RPBE run on CuHf (space group Pm-3m) finished: mean Fermi velocity = 2.441 10⁵ m/s, largest spin moment on one atom = 0.000 μB
PBE run on Sc4Ga3BN8 (space group Pm) finished: hole mass (harmonic mean over directions) = 1.269 m_e
r2SCAN run on TaVNb2O10 (space group Cm), at 10 GPa finished: volume = 12 Å³ per atom
PBEsol run on SnSe (tin selenide), 2D sheet finished: lowest optical phonon at the zone centre (negative if imaginary) = 25.37 cm⁻¹
PBEsol run on Al3Fe (space group Pm-3m), -3.6% biaxial strain in the (110) plane (remark: doubtful) finished: density of states within about 0.2 eV of the Fermi level = 0.757 states/eV per atom, mean Fermi velocity = 3.490 10⁵ m/s
PBE run on KEuAu2Al2 (space group Cm) finished: lattice constant a = 10.87 Å, lattice constant b = 4.871 Å, lattice constant c = 7.621 Å, density = 7.275 g/cm³, mean distance to the nearest neighbour = 2.808 Å, β of the conventional cell = 133.7 °
RPBE run on La2BiInO6 (space group P-6m2) finished: formation energy = -2.3 eV per atom
PBEsol run on B1 indium nitride, +1.5% strain applied along the [001] axis finished: volume = 13 Å³ per atom [experimental value: unstrained InN (P63mc): volume = 15.39 Å³/atom (diffraction)]
r2SCAN run on GeBi3SbTe7 (space group P3m1) finished: computed smallest direct gap = 0.506 eV
PBEsol run on HfSiO4 (hafnium silicate) (space group P-6m2), (10-10) biaxial strain, ε∥ = +2%, ε⊥ = 0 (remark: without LO-TO splitting) finished: highest zone-center phonon frequency = 1093 cm⁻¹ [experimental value: unstrained HfSiO4 (I41/amd): highest zone-centre phonon = 1018 cm⁻¹ (Raman spectroscopy)]
r2SCAN run on Li3Mn2FeO6 (space group C2/m) finished: largest spin moment on one atom = 4.050 μB
PBEsol+U run on Ca2TiGeO6 (space group R3) (remark: doubtful) finished: mean electron effective mass = 1.22 electron masses
r2SCAN run on Na9Ga4 (space group Cmcm), at 3 GPa finished: lattice constant a = 5.119 Å, lattice constant b = 8.869 Å, lattice constant c = 25.91 Å, density = 2.743 g/cm³, mean distance to the nearest neighbour = 2.784 Å, shortest distance from Na to its first shell of neighbours = 2.876 Å
SevenNet-l3i5 (machine-learned potential) run on ScIn2AlO6 (space group R3) finished: elastic constant C44 = 70.83 GPa, Poisson's ratio (Hill average) = 0.315, longitudinal speed of sound in a polycrystal = 6.864 km/s, transverse speed of sound in a polycrystal = 3.570 km/s, elastic Debye temperature = 524.2 K
PBE run on Hf3ZrO8 (space group I-42m), fixed Hf3TiO8 cell (remark: doubtful) finished: hole mass (harmonic mean over directions) = 1.240 m_e
PBE run on rutile SnO2 (space group P42/mnm), +1.5% uniaxial strain along [001] (remark: doubtful) finished: computed band gap = 0.5 eV [experimental value: SnO2 (P42/mnm): band gap = 3.5 eV (n-type electrode)]
PET-OMat-S (machine-learned potential) run on SnGe7 (space group Pmm2), (001) in-plane biaxial strain of -0.8% finished: volume = 25 Å³ per atom
PBEsol run on GaAlP2 (space group P-4m2), (100) in-plane biaxial strain of -1.6% (remark: doubtful) finished: static dielectric constant = 11
PBEsol run on K4SnO4 (potassium orthostannate) (space group P-43m) finished: formation energy = -1.4 eV per atom
GLLB-SC run on Zn3WN4 (space group Pmc21) finished: hole mass (harmonic mean over directions) = 1.693 m_e
PBE+D3 run on CdHgBr4 (space group P-4m2) finished: volume = 34 Å³ per atom
PBE run on Zn2SeTe (space group P3m1) finished: volume = 27 Å³ per atom
rev-vdW-DF2 run on PbSnO2 (space group P4mm), (001) biaxial strain, ε∥ = +3.6%, ε⊥ = 0 finished: computed smallest direct gap = 2.000 eV
PBEsol run on Pt (platinum) (space group Fm-3m) finished: density = 21.57 g/cm³, mean distance to the nearest neighbour = 2.769 Å, lattice constant a = 3.917 Å, mean distance from the Pt site to its 12 nearest neighbours = 2.769 Å [experimental value: density = 21.5 g/cm³ (native platinum), a = 3.92 Å (cubic)]